Calculations on Ir1 Si2 in Fm-3m with MACE-MPA-0 (machine-learned potential) yield a bulk modulus K of 189 GPa. With r2SCAN, we obtain for S1 Se5 Sn7 Te1 in R3m (remark: doubtful: the gap is so narrow that the bands may be inverted) a harmonic average of the effective mass of holes over crystal directions of 0.213 m_e. Calculations on Ga5 Mn2 in P4/mbm ((001) plane strained biaxially by -4.5%) with r2SCAN yield a cell length a of 8.403 Å, a lattice constant c of 2.751 Å, a crystal density of 7.839 g cm⁻³, an average nearest-neighbour interatomic distance of 2.535 Å, a shortest Mn–neighbor distance in the first coordination shell of 2.542 Å and a maximum first-shell Mn–neighbour separation r$_{max}$ of 2.751 Å. In experiments on unstrained Ga5 Mn2 (κ, Hg5Mn2 type, P4/mbm), a = 8.8, c = 2.69 Å. Calculations on Ba3 Ge2 Si2 in Immm with PET-MAD-S 1.6 (machine-learned potential) yield a ΔH$_{f}$ of -0.60 eV/atom. With rev-vdW-DF2, we obtain for Hf1 Se5 Te5 Zr4 in P3m1 (+1.5% uniaxial deformation along [1-100]) an average volume per atom of 27.8 A^3/atom. Calculations on CoPt7 in Fm-3m (spins alternating (111) planes) with PBEsol (remark: doubtful) yield a relative energy (reference: run with ferromagnetic initial moments) of 69.52 meV per Co atom. Calculations on BiOF in R-3m with rVV10 yield an average volume per atom of 15.8 A^3/atom. Experimentally, BiOF (P4/nmm) has a volume of 14.57 Å³/atom (diffraction). Calculations on AgIn6Sb in P4/mmm with HSE06 yield a calculated energy band gap of 0.00 eV. With HSE06, we obtain for Cd1 La2 Pd2 in P4/mbm (remark: doubtful) a density of states within about 0.2 eV of the Fermi energy of 0.578 states/eV per atom. Calculations on Al1 B1 P1 Sb1 in I2$_{1}$2$_{1}$2$_{1}$ with PBEsol yield a ΔE relative to the P-4m2 configuration of -33.79 meV/atom. Calculations on Co2 Ir5 Rh1 Zr8 in Cm with HISS yield a calculated energy band gap of 0.00 eV. With PBEsol, we obtain for Br2 Cl2 Mg1 Rb2 in I4/mmm a minimum optical phonon frequency ω$_{min}$ at the Γ point (imaginary modes negative) of 47.23 cm⁻¹, a one-third of the trace of the high-frequency dielectric tensor of 2.866, a n$_{avg}$ (long-wavelength limit, mean over directions) of 1.693 and a Δn (n$_{e}$ − n$_{o}$) of 0.006. Calculations on Hf4 N6 Nb1 Ti1 in P3m1 with PET-OMat-S (machine-learned potential) yield a bulk modulus K of 258 GPa. Calculations on CClF3 in Cmc21 (at 4 GPa) with HSE06+D3 yield a minimum optical phonon frequency ω$_{min}$ at the Γ point (imaginary modes negative) of 51.58 cm⁻¹. Calculations on Ga4 Mn2 Rh1 Ru5 in Cm ((010) plane strained biaxially by +3%) with r2SCAN (remark: not the ground state) yield an average volume per atom of 13.9 A^3/atom. Calculations on La1 O1 Se1 in Cmce with r2SCAN yield a ΔH$_{f}$ of -2.88 eV/atom.